## trigonal InGa4YN6 [No. 156], under biaxial strain of -1% in the (0001) plane
PBEsol results
strain component in the direction normal to (0001): 0.605 %

## cubic MoCo2 [No. 227], ε_[001] = +1.5%, uniaxial
LAK results
magnetic moment per atom: 1.46 μB per atom

## CdZnSe2 [P63mc]
HSE06@PBE results
computed energy band gap: 1.61 eV
lab value: CdZnSe2 (alloy, F-43m): band gap = 2.1 eV (experimental value quoted from Adachi's 2009 compilation)

## ordered WS1.5Se0.5, 2D slab
rSCAN results
remark: doubtful
electron affinity: 4.17 eV

## orthorhombic MgZn2O3 [No. 36], under biaxial strain of -1.5% in the (001) plane
LDA results
CBM effective mass: 0.24 m_e

## monoclinic La3Mn2Sn7 [No. 10]
PBE results
maximum site-projected spin moment: 2.830 μ_B

## orthorhombic TaWN2 [No. 25], (100) in-plane biaxial strain of +3%, no out-of-plane cell relaxation
PET-OMat-S (machine-learned potential) results
energy relative to the unstrained structure: 46.77 meV atom⁻¹
average in-plane stress (σxx + σyy)/2 (tensile > 0): 21.86 GPa

## orthorhombic PdNiGe2 [No. 26]
LDA results
electronic DOS in a window of about ±0.2 eV centered on the Fermi energy: 0.292 states/eV per atom

## tetragonal SnF4 [No. 139], P = 2 GPa
r2SCAN+D3(BJ) results
computed smallest direct gap: 4.307 eV

## Cu2CdSnO4 [P-3m1], +1.5% biaxial strain in the (0001) plane
PW91 results
electronic DOS in a window of about ±0.2 eV centered on the Fermi energy: 0.583 states/eV per atom
maximum site-projected spin moment: 0.000 μ_B

## K6InAuS4 [R-3]
PBEsol results
hole effective mass (harmonic mean over directions): 2.131 m_e

## trigonal SnCdHgSe3 [No. 156]
r2SCAN results
heat of formation: -0.37 eV/atom

## Mg3InGaO6 [R3m]
PBEsol results
computed smallest direct gap: 2.231 eV

## rhombohedral LuAl3O6 [No. 146], ε_[1-100] = +1.6%, uniaxial
HSEsol results
computed energy band gap: 6.50 eV

## TiPt2S2Se4, 2D slab, uniaxial Δa/a0 = +1%, with a the shortest lattice vector
r2SCAN results
remark: doubtful: the k-points may have missed a band edge, or a crossing of bands
CBM effective mass: 1.10 m_e

## tetragonal CdPbS2 [No. 123]
LDA results
computed energy band gap: 0.00 eV

## ferroelectric NaNO2, ε_[010] = -0.8%, uniaxial
PBE results
CBM effective mass: 3.22 m_e

## orthorhombic MnGeO4 [No. 65], fixed MnSnO4 cell
LDA+U results
maximum site-projected spin moment: 3.155 μ_B

## B2 CoAl [No. 221], under biaxial strain of +0.5% in the (001) plane
EAM (force field) results
energy relative to the unstrained structure: 0.102 meV atom⁻¹
average in-plane stress (σxx + σyy)/2 (tensile > 0): 0.259 GPa

## monoclinic Ge2Sb2S2Te3 [No. 8]
PBEsol results
computed energy band gap: 0.26 eV

## MoSeTe, 2D slab
PET-OMAD-S (machine-learned potential) results
average in-plane Young's modulus Y2D: 94.95 N/m

## WSSe, 2D slab, both in-plane lattice constants changed by +1%
r2SCAN+SOC results
energy relative to the unstrained structure: 3.098 meV atom⁻¹
mean in-plane 2D stress (positive = tensile): 1.662 N/m

## cubic RbAlO2 [No. 227]
PBEsol results
CBM effective mass: 0.38 m_e

## monoclinic Al5InGa2Sb2As6 [No. 6], ε_[010] = +1%, uniaxial
PBEsol results
computed energy band gap: 0.62 eV

## monoclinic Pt3Ag5 [No. 6]
SevenNet-0 (machine-learned potential) results
VRH shear modulus G: 26.19 GPa
Young's modulus E in the Hill approximation: 73.67 GPa

## tetragonal YOCl, (110) in-plane biaxial strain of +4.5%, no out-of-plane cell relaxation
PBE results
remark: without LO-TO splitting
highest optical phonon frequency at Γ: 494 cm⁻¹

## rhombohedral ordered HgSe0.2Te0.8 [No. 160]
Stillinger-Weber (force field) results
volume: 32.5 Å^3/atom

## tetragonal YSmCuO4 [No. 107]
PBE results
magnetic moment per atom: 0.69 μB per atom

## orthorhombic IrNi5Cu2Al8 [No. 65], ε_[100] = +1.2%, uniaxial
PBE results
electronic DOS in a window of about ±0.4 eV centered on the Fermi energy: 0.365 states/eV per atom

## 2H delafossite CuGaO2
LDA results
calculated density: 6.467 g/cm3
average nearest-neighbour interatomic distance: 1.862 angstrom
lattice constant a: 2.942 angstrom
cell parameter along the c axis: 11.32 angstrom
⟨d⟩ from the Ga site to its 6 NNs: 1.974 angstrom
lab value: CuGaO2 (R-3m): density = 6.034 g/cm³ (X-ray)

## tetragonal La2Pd3IrSn4 [No. 99]
PET-MAD-S 1.6 (machine-learned potential) results
heat of formation: -0.83 eV/atom

## trigonal TiSi3O8 [No. 156]
PBEsol results
heat of formation: -2.86 eV/atom